DFT results

Task: estimate the PET-OMat-S (machine-learned potential) result for Rh2ZnSn4 in R-3m.
Answer: second-order elastic constant C44 22.22 GPa, isotropic Poisson ratio (VRH) 0.386, longitudinal wave velocity of the polycrystalline aggregate 3.669 km/s, transverse elastic wave velocity in the polycrystal 1.581 km/s and ΘD (elastic) 190.9 K

Task: estimate the MEAM (force field) result for Mg4Ca3 in P6_3/m, #176.
Answer: second-order elastic constant C44 6.02 GPa and isotropic Poisson ratio (VRH) 0.407

Task: estimate the MACE-MPA-0 (machine-learned potential) result for Ga4Co5Ge in P4/mmm, #123.
Answer: second-order elastic constant C44 90.50 GPa, isotropic Poisson ratio (VRH) 0.335, longitudinal wave velocity of the polycrystalline aggregate 5.446 km/s, transverse elastic wave velocity in the polycrystal 2.711 km/s and ΘD (elastic) 396.4 K

Task: estimate the EAM (force field) result for Pd2PtFe9 in P-3m1, #164.
Answer: second-order elastic constant C44 39.26 GPa, isotropic Poisson ratio (VRH) 0.358, longitudinal wave velocity of the polycrystalline aggregate 4.497 km/s, transverse elastic wave velocity in the polycrystal 2.116 km/s and ΘD (elastic) 306.2 K

Task: estimate the MACE-MPA-0 (machine-learned potential) result for Sn3La4Sr2O2 in I4/mmm, #139.
Answer: second-order elastic constant C44 24.10 GPa, isotropic Poisson ratio (VRH) 0.289, longitudinal wave velocity of the polycrystalline aggregate 3.754 km/s, transverse elastic wave velocity in the polycrystal 2.045 km/s and ΘD (elastic) 218.8 K

Task: estimate the GGA-PBEsol result for ordered RbLiS0.5Te0.5 in P4mm, #99.
Answer: second-order elastic constant C44 10.95 GPa, isotropic Poisson ratio (VRH) 0.251, longitudinal wave velocity of the polycrystalline aggregate 3.421 km/s, transverse elastic wave velocity in the polycrystal 1.973 km/s and ΘD (elastic) 217.1 K

Task: estimate the SevenNet-l3i5 (machine-learned potential) result for Ir5Cr in P-62m, #189.
Answer: second-order elastic constant C44 92.64 GPa, isotropic Poisson ratio (VRH) 0.358, longitudinal wave velocity of the polycrystalline aggregate 4.839 km/s, transverse elastic wave velocity in the polycrystal 2.275 km/s and ΘD (elastic) 315.3 K

Q: What does r²SCAN give for Sc2O3 in R-3c?
A: The second-order elastic constant C44 is 93.12 GPa, the isotropic Poisson ratio (VRH) is 0.296, the longitudinal wave velocity of the polycrystalline aggregate is 8.885 km/s, the transverse elastic wave velocity in the polycrystal is 4.783 km/s and the ΘD (elastic) is 698.6 K.
Measurements on Sc2O3 (Ia-3) find a Poisson's ratio of 0.288 (polycrystal, 99.8% dense, ultrasonic pulse-echo), a longitudinal speed of sound of 8.8 km/s (at room temperature, by ultrasonic pulse-echo, on a polycrystal) and a transverse speed of sound of 4.8 km/s (at room temperature, by ultrasonic pulse-echo, on a polycrystal).

Q: What does PET-MAD-S 1.6 (machine-learned potential) give for VB3 in R-3m?
A: The second-order elastic constant C44 is 156.4 GPa, the isotropic Poisson ratio (VRH) is 0.188, the longitudinal wave velocity of the polycrystalline aggregate is 10.63 km/s, the transverse elastic wave velocity in the polycrystal is 6.595 km/s and the ΘD (elastic) is 1094 K.

Task: estimate the EAM (force field) result for Ni4Pd5Co4 in I4/m, #87.
Answer: second-order elastic constant C44 82.55 GPa, highest zone-center phonon frequency of the computed cell 252.2 cm⁻¹, isotropic Poisson ratio (VRH) 0.364, longitudinal wave velocity of the polycrystalline aggregate 4.805 km/s, transverse elastic wave velocity in the polycrystal 2.224 km/s and ΘD (elastic) 319.8 K

Task: estimate the PET-OMat-S (machine-learned potential) result for SiC in P4_2/mnm, #136.
Answer: second-order elastic constant C44 152.5 GPa, isotropic Poisson ratio (VRH) 0.189, Vickers hardness predicted by an empirical model 22.50 GPa, longitudinal wave velocity of the polycrystalline aggregate 11.30 km/s, transverse elastic wave velocity in the polycrystal 6.997 km/s and ΘD (elastic) 1035 K
Measurements on SiC (3C, F-43m) find a Debye temperature of 1200 K. Measurements on SiC (phase not stated) find a Poisson's ratio of 0.17 (dense ceramic), a Knoop hardness of 2500 kgf/mm² (CVD), a longitudinal speed of sound of 12021 m/s, or 12.021 km/s (ceramic, direct sintered, density 3.147 g/cm3, ultrasonic) and a transverse speed of sound of 7220 m/s (ceramic, sintered plate, average of nine points, ultrasonic pulse-echo).

Task: estimate the PET-OMAD-S (machine-learned potential) result for Ir3Ti4 in P6_3/m, #176.
Answer: second-order elastic constant C44 56.94 GPa, isotropic Poisson ratio (VRH) 0.341, longitudinal wave velocity of the polycrystalline aggregate 4.822 km/s, transverse elastic wave velocity in the polycrystal 2.370 km/s and ΘD (elastic) 320.7 K

Task: estimate the GGA-PBEsol result for BaMgS2O8 in R-3.
Answer: second-order elastic constant C44 40.93 GPa, isotropic Poisson ratio (VRH) 0.238, longitudinal wave velocity of the polycrystalline aggregate 5.151 km/s, transverse elastic wave velocity in the polycrystal 3.020 km/s and ΘD (elastic) 429.4 K

Task: estimate the PET-OMAD-S (machine-learned potential) result for ordered Mg0.5Cd0.25Zn0.25Se in P3m1, #156.
Answer: second-order elastic constant C44 12.03 GPa, isotropic Poisson ratio (VRH) 0.365, longitudinal wave velocity of the polycrystalline aggregate 3.971 km/s, transverse elastic wave velocity in the polycrystal 1.829 km/s and ΘD (elastic) 207.9 K

Task: estimate the SevenNet-0 (machine-learned potential) result for Pb2AlNaO6 in R3, #146.
Answer: second-order elastic constant C44 46.42 GPa, isotropic Poisson ratio (VRH) 0.278, longitudinal wave velocity of the polycrystalline aggregate 4.625 km/s, transverse elastic wave velocity in the polycrystal 2.563 km/s and ΘD (elastic) 363.4 K

Task: estimate the PET-MAD-S 1.6 (machine-learned potential) result for Ti4CuBi2 in I4/mcm.
Answer: second-order elastic constant C44 38.35 GPa, isotropic Poisson ratio (VRH) 0.305, longitudinal wave velocity of the polycrystalline aggregate 4.130 km/s, transverse elastic wave velocity in the polycrystal 2.185 km/s and ΘD (elastic) 269.9 K

Task: estimate the MACE-MPA-0 (machine-learned potential) result for ZnCuTi4 in P4/mmm, #123.
Answer: second-order elastic constant C44 84.59 GPa, isotropic Poisson ratio (VRH) 0.332, longitudinal wave velocity of the polycrystalline aggregate 5.761 km/s, transverse elastic wave velocity in the polycrystal 2.889 km/s and ΘD (elastic) 384.7 K

Task: estimate the PET-OMAD-S (machine-learned potential) result for Ag2PtY in I4/mmm, #139.
Answer: second-order elastic constant C44 51.41 GPa, isotropic Poisson ratio (VRH) 0.340, longitudinal wave velocity of the polycrystalline aggregate 3.828 km/s, transverse elastic wave velocity in the polycrystal 1.883 km/s and ΘD (elastic) 239.3 K

Task: estimate the MACE-MPA-0 (machine-learned potential) result for Cu4Ga3AlO8 in P-3m1.
Answer: second-order elastic constant C44 31.97 GPa and isotropic Poisson ratio (VRH) 0.319

Q: What does GGA-PBEsol give for BiHgBaRb in F-43m, #216?
A: The second-order elastic constant C44 is 16.86 GPa, the isotropic Poisson ratio (VRH) is 0.246, the longitudinal wave velocity of the polycrystalline aggregate is 2.426 km/s, the transverse elastic wave velocity in the polycrystal is 1.408 km/s and the ΘD (elastic) is 139.4 K.

Task: estimate the GGA-PBEsol result for YAgCuIn in F-43m.
Answer: second-order elastic constant C44 43.14 GPa, isotropic Poisson ratio (VRH) 0.345, longitudinal wave velocity of the polycrystalline aggregate 4.078 km/s, transverse elastic wave velocity in the polycrystal 1.981 km/s and ΘD (elastic) 248.4 K

Task: estimate the PET-OMat-S (machine-learned potential) result for SnPd3Mg2 in P-3m1, #164.
Answer: second-order elastic constant C44 26.84 GPa, isotropic Poisson ratio (VRH) 0.364, longitudinal wave velocity of the polycrystalline aggregate 4.235 km/s, transverse elastic wave velocity in the polycrystal 1.957 km/s and ΘD (elastic) 255.8 K

Q: What does MACE-MPA-0 (machine-learned potential) give for Cd2ZrO4 in P4322?
A: The second-order elastic constant C44 is 50.14 GPa, the highest zone-center phonon frequency of the computed cell is 620.6 cm⁻¹, the isotropic Poisson ratio (VRH) is 0.363, the longitudinal wave velocity of the polycrystalline aggregate is 5.340 km/s, the transverse elastic wave velocity in the polycrystal is 2.478 km/s and the ΘD (elastic) is 337.9 K.

Task: estimate the GGA-PBEsol result for SnCaS2 in P4/mmm, #123.
Answer: second-order elastic constant C44 18.72 GPa, isotropic Poisson ratio (VRH) 0.273, longitudinal wave velocity of the polycrystalline aggregate 5.144 km/s, transverse elastic wave velocity in the polycrystal 2.876 km/s and ΘD (elastic) 334.4 K